At the DFT-r2SCAN level, ordered Mg₀.₅Zn₀.₅GeP₂ in I-4, tetragonal shows an electron effective mass of 0.23 m_e.

According to DFT-r2SCAN, monoclinic Ga2S3 in Cc (-1.5% uniaxial strain along [010]) has a calculated band gap of 2.33 eV. When unstrained Ga2S3 (Cc) is measured, the band gap is 3.2 eV.

According to DFT-r2SCAN, zircon-type YVO₄ (-1.5% biaxial strain in the (001) plane) has a lowest optical phonon at the zone centre (negative if imaginary) of 66.40 cm⁻¹, a mean electronic relative permittivity of 4.012, a long-wavelength refractive index (mean over directions) of 2.003 and a birefringence (extraordinary less ordinary index) of 0.182. In experiments on unstrained YVO4 (tetragonal, I41/amd), the refractive index is 2.1 (single crystal, average index) and the size of the birefringence is 0.23 (single crystal, at 589 nm).

At the r2SCAN+D3(BJ) level, Cd3Zn2Se2Te3 in R3m shows a formation energy of -0.60 eV/atom.

According to DFT-HSE06, ordered Cd₀.₂Zn₀.₈Se₀.₆Te₀.₄ in Imm2, orthorhombic has a calculated smallest direct gap of 1.746 eV.

At the DFT-r2SCAN level, TaWRu₄ in Cmmm, orthorhombic shows a bulk modulus of 262 GPa.

At the GLLB-SC level, Ar in Pm-3n (at 3 GPa) shows a calculated smallest direct gap of 14.14 eV. In experiments on Ar (solid, Fm-3m) at ambient pressure, the band gap is 14.16 eV (4.2 K, exciton absorption series limit).

According to HISS, Co₃Si in P6₃/mmc, hexagonal (+2.4% uniaxial strain along [0001], other dimensions held) (remark: without LO-TO splitting) has a highest zone-center phonon of 371 cm-1.

At the DFT (LDA) level, Pd₅Al in P4/mmm, tetragonal shows a calculated band gap of 0.00 eV.

According to WC, MgAgSb in F-43m has a density of states within about 0.4 eV of the Fermi level of 0.160 states/eV per atom.

At the DFT-HSE06 level, Mg₃Ta₂NbN₆ in C2/m, monoclinic (remark: doubtful: it includes the strain energy of another functional's geometry) shows a formation energy of -1.12 eV/atom.

According to mBEEF, HfAg₃S₄ in P-43m, cubic has a formation energy of -0.63 eV/atom.

At the DFT-PBEsol level, Ga3P2Sb in I-4m2 (+2.4% biaxial strain in the (001) plane) shows a lowest optical phonon at the zone centre (negative if imaginary) of 63.15 cm⁻¹, a mean lattice thermal conductivity at 300 K of 20.72 W/(m K), a lattice thermal conductivity across the c axis at 300 K of 24.23 W/(m K) and a mean lattice thermal conductivity at 300 K with a single isotope of each element of 21.37 W/(m K).

At the DFT-PBEsol level, GaInNAs in Pmn2₁, orthorhombic shows a volume of 18.6 Å³/atom.

At the r2SCAN+D3(BJ) level, Hf₃Te₂ in I4/mmm, tetragonal (-0.75% biaxial strain in the (001) plane) shows a density of states within about 0.2 eV of the Fermi level of 0.405 states/eV per atom, an energy relative to the unstrained cell of 2.147 meV/atom and a mean in-plane stress, positive in tension of -1.759 GPa.

According to DFT-HSE06, HfGa₇ in Fm-3m, cubic has a volume of 17.8 Å³/atom.

According to SOGGA11, Ga₂AlNAs₂ in Cm, monoclinic has a density of states within about 0.2 eV of the Fermi level of 0.047 states/eV per atom.

At the DFT (LDA) level, CsTaOBr₂Cl₂ in C2, monoclinic (remark: doubtful: it includes the strain energy of another functional's geometry) shows a formation energy of -1.99 eV/atom.

At the MACE-MPA-0 (machine-learned potential) level, B19 MoIr (-1% biaxial strain in the (001) plane) shows a volume of 14.7 Å³/atom. As measured, unstrained MoIr (Pmma) has a volume of 14.64 Å³/atom (diffraction).

At the DFT-PBEsol level, BaCaHgF6 in Imm2 shows a bulk modulus of 79 GPa.

According to DFT-PBEsol, MnFe2Al3 in Cmmm has a volume of 12.4 Å³/atom.

At the DFT-r2SCAN level, Pb₆CdS₇ in I4/mmm, tetragonal shows an electron effective mass of 0.26 m_e.

According to DFT-HSE06, Ba₃MgN in Pm-3m, cubic (remark: without LO-TO splitting) has a highest zone-center phonon of 132 cm-1.

According to MACE-MPA-0 (machine-learned potential), Hf₄InB₂P in P-6m2, hexagonal has a bulk modulus of 124 GPa.